Q: What does HSE06@PBE give for neutral Ga_Al (site 2 of 3) in Mg₂GaAl₃O₈ [P1] (28 atoms per supercell)?
A: The computed largest gap near EF is 5.089 eV and the computed occupied-unoccupied gap is 5.089 eV.

Task: estimate the PBE result for Sb_Se in a sheet of germanium monoselenide (GeSe) (1/18 substitution).
Answer: computed largest gap near EF 0.877 eV and computed occupied-unoccupied gap 0.000 eV

Q: What does HSE03 give for Al7P4As3 [R3m]?
A: The computed largest gap near EF is 1.888 eV and the computed occupied-unoccupied gap is 1.888 eV.

Task: estimate the PBE0@PBE result for Te_Cl (site 2 of 2) in Mg₄AsCl₅ [P31m] (1/15 substitution) (remark: doubtful).
Answer: computed largest gap near EF 2.249 eV

Q: What does PBE+D3(BJ) give for Li_Cd (site 5 of 5) in Cd₅Zn₂SSe₆ [R3m] (Li doping level: 20%) (remark: doubtful: the moment doesn't fit the electron count, so bands are partly filled on this k-mesh)?
A: The computed largest gap near EF is 0.587 eV and the computed occupied-unoccupied gap is 0.000 eV.

Q: What does HSE06@PBE give for ZrSiO4 [I41/amd]?
A: The computed largest gap near EF is 6.714 eV and the computed occupied-unoccupied gap is 6.714 eV.
Experiment gives ZrSiO4 (I41/amd) a band gap of 7.1 eV (estimate from synchrotron-excited luminescence spectra).

Q: What does PBE0@PBE give for Cd_Mg (site 1 of 2) in Mg₂ZnO₃ [C2/m] (1/12 substitution)?
A: The computed largest gap near EF is 4.773 eV and the computed occupied-unoccupied gap is 4.773 eV.

Task: estimate the PBE result for neutral Si_Sn (4-fold site) in Sn₂GeSiO₈ [I-4] (24 atoms per supercell).
Answer: computed largest gap near EF 1.305 eV and computed occupied-unoccupied gap 1.305 eV

Q: What does HSE06 give for neutral V_Bi in bismuth antimonate (BiSbO₄) [Cmmm] (24 atoms per supercell)?
A: The computed largest gap near EF is 1.420 eV and the computed occupied-unoccupied gap is 0.000 eV.

Q: What does HSE06 give for Ge_As in ordered GaP₀.₇₅As₀.₂₅ [P3m1] (1/4 substitution)?
A: The computed largest gap near EF is 1.146 eV and the computed occupied-unoccupied gap is 0.000 eV.
When GaP0.75As0.25 (alloy, F-43m) is measured, the band gap is 2.12 eV (300 K, indirect, single-crystal epitaxial film, optical measurement).

Task: estimate the PBE0 result for S_Se (site 1 of 3) in nevskite (bismuth monoselenide) (1/18 substitution).
Answer: computed largest gap near EF 0.809 eV and computed occupied-unoccupied gap 0.809 eV

Q: What does HSEsol give for neutral Sn_Ge (site 5 of 6) in SnSi₅Ge₆ [Cm] (36 atoms per supercell)?
A: The computed largest gap near EF is 0.998 eV and the computed occupied-unoccupied gap is 0.998 eV.

Task: estimate the RPBE result for 3C-gallium(III) phosphide.
Answer: computed largest gap near EF 1.778 eV and computed occupied-unoccupied gap 1.778 eV
Experimentally, GaP (F-43m) has a band gap of 2.26 eV (approximate).

Task: estimate the HSE06@PBE result for PbSnSTe [R3m].
Answer: computed largest gap near EF 0.489 eV and computed occupied-unoccupied gap 0.489 eV

Task: estimate the HSE06@PBE result for neutral Cd_Zn (site 1 of 2) in Mg₂CdZn₂O₅ [R3m] (30 atoms per supercell).
Answer: computed largest gap near EF 2.273 eV and computed occupied-unoccupied gap 2.273 eV

Q: What does LAK give for Pb_Na in NaMgBO₃ [C2/c] (1/6 substitution)?
A: The computed largest gap near EF is 2.320 eV and the computed occupied-unoccupied gap is 1.499 eV.

Q: What does PBE give for neutral V_Al (site 2 of 3) in ordered Ga₀.₅Al₁.₅O₃ [R3] (40 atoms per supercell)?
A: The computed largest gap near EF is 4.506 eV and the computed occupied-unoccupied gap is 0.000 eV.
Experimentally, Ga0.5Al1.5O3 (alloy, R-3c) has a band gap of 7.88 eV (film, XPS energy-loss onset).

Task: estimate the LDA result for Al_Si in wurtzite silicon carbide (doped with 25% aluminum and biaxially strained by -0.5% in the (0001) plane).
Answer: computed largest gap near EF 1.521 eV and computed occupied-unoccupied gap 0.000 eV
As measured, undoped SiC (2H, P63mc) has a band gap of 3.33 eV (indirect).

Q: What does B3LYP give for Ge_P in 2H-aluminium phosphide (1/18 substitution)?
A: The computed largest gap near EF is 1.874 eV, the computed occupied-unoccupied gap is 0.707 eV, the total magnetic moment per cell is 1 μB and the highest spin magnetic moment among all atomic sites is 0.204 μB.
Measurements on undoped AlP (phase not stated) find a band gap of 2.45 eV (approximate).

Q: What does PBE give for Al_Ge (site 1 of 2) in ordered Ge₀.₇₅Si₀.₂₅O₂ [Cmmm] (1/6 substitution) (remark: doubtful)?
A: The computed largest gap near EF is 2.208 eV.

Task: estimate the HSE06@PBE result for Pb_Al in AlBN₂ [P3m1] (1/9 substitution).
Answer: computed largest gap near EF 2.353 eV, computed occupied-unoccupied gap 1.131 eV, total magnetic moment per cell 0.999 μB and highest spin magnetic moment among all atomic sites 0.147 μB

Task: estimate the r2SCAN result for zinc-blende magnesium telluride.
Answer: computed largest gap near EF 2.995 eV and computed occupied-unoccupied gap 2.995 eV
Measurements on it find a band gap of 3.6 eV.

Task: estimate the HSE06@PBE result for a neutral O vacancy (next to 3 In and 1 Zn) in InGaZnO4 [R3m] (28-atom cell).
Answer: computed largest gap near EF 1.733 eV and computed occupied-unoccupied gap 1.733 eV
Experiment gives undoped InGaZnO4 (R-3m) a band gap of 3.27 eV (powder, optical gap).

Q: What does HSE06@PBE give for a neutral Te vacancy (site 2 of 3) in W4Se5Te3 [Pm] (24-atom cell)?
A: The computed largest gap near EF is 0.946 eV and the computed occupied-unoccupied gap is 0.946 eV.

Q: What does SCAN give for S substituting for N (site 2 of 2) in beta-Si3N4 [P63/m] (1 in 16)?
A: The computed largest gap near EF is 3.704 eV and the computed occupied-unoccupied gap is 0.000 eV.
Measurements on undoped Si3N4 (amorphous) find a band gap of 5.0 eV (approximate value).

Task: estimate the PBEsol result for Cl substituting for O (next to 1 Sn and 1 Zr) in Ba2ZrSnO6 [P4/mmm] (1 in 24).
Answer: computed largest gap near EF 2.614 eV and computed occupied-unoccupied gap 0.000 eV
In experiments on undoped BaZr0.5Sn0.5O3 (alloy, Pm-3m), the band gap is 4.2 eV (UV-vis diffuse reflectance at room temperature).

Task: estimate the PBEsol result for Sb substituting for Si in diamond cubic Si [Fd-3m] (3.12% Sb).
Answer: computed largest gap near EF 0.362 eV and computed occupied-unoccupied gap 0.000 eV
Experimentally, undoped Si (diamond structure, Fd-3m) has a band gap of 1.12 eV.

Q: What does PBEsol give for Zn_Co in cobalt aluminum oxide (CoAl₂O₄) [Fd-3m] (1/4 substitution)?
A: The computed largest gap near EF is 0.872 eV and the computed occupied-unoccupied gap is 0.846 eV.
Experiment gives CoAl2O4 (Fd-3m) a band gap of 3.9 eV (powder, nanostructure, diffuse reflectance).

Q: What does HSE06+D3(BJ)-ATM give for neutral V_Cd in ordered Cd₀.₅Zn₀.₅O [Pmm2] (+1% biaxial epitaxial strain on (100) (ordered-phase indexing), 32-atom simulation cell)?
A: The computed largest gap near EF is 0.754 eV, the computed occupied-unoccupied gap is 0.207 eV, the total magnetic moment per cell is 2 μB and the highest spin magnetic moment among all atomic sites is 0.404 μB.

Task: estimate the PBE result for P_O (4-fold site) in HInO₂ [Pmn2₁] (1/16 substitution).
Answer: computed largest gap near EF 0.601 eV and computed occupied-unoccupied gap 0.601 eV
As measured, HInO2 (Pmn21) has an optical gap of 3.7 eV (at an unstated temperature, by diffuse reflectance, on a powder).

Q: What does PBE0 give for neutral Se_Te in ordered HgTe₀.₇₅Se₀.₂₅ [P-43m] (32 atoms per supercell)?
A: The computed largest gap near EF is 0.972 eV and the computed occupied-unoccupied gap is 0.972 eV.

Q: What does HSE06 give for neutral V_S in PdSeS [P2₁/c] (24 atoms per supercell)?
A: The computed largest gap near EF is 0.525 eV and the computed occupied-unoccupied gap is 0.525 eV.
Experimentally, undoped PdSeS (PdS2 type) has a band gap of 0.65 eV.